Calculated properties

- cubic scandium(III) nitride: GGA-PBEsol volume 11.1 A^3/atom [measured: volume = 10.94 Å³/atom (diffraction)]